{"compound": "fluorite cerium dioxide", "system": "+1.5% biaxial strain in the (111) plane", "method": "DFT-r2SCAN", "frequency of the lowest Γ-point optical mode (negative values denote imaginary frequencies) [1/cm]": 255.8, "orientation-averaged phonon thermal conductivity at 300 K [W m⁻¹ K⁻¹]": 12.16, "κ_L perpendicular to c at 300 K [W m⁻¹ K⁻¹]": 11.64, "lattice thermal conductivity parallel to c (300 K) [W m⁻¹ K⁻¹]": 13.21, "mean phonon thermal conductivity κ_ph at 300 K, excluding phonon-isotope scattering [W m⁻¹ K⁻¹]": 12.18, "lab value": "unstrained CeO2 (Fm-3m): thermal conductivity = 10.8 W/(m K) (300 K), thermal conductivity = 11.7 W/(m K) (320 K), thermal conductivity = 11.5 W/(m K) (ceramic, 311 K, bulk density 6.20 g/cm3, not fully dense)"}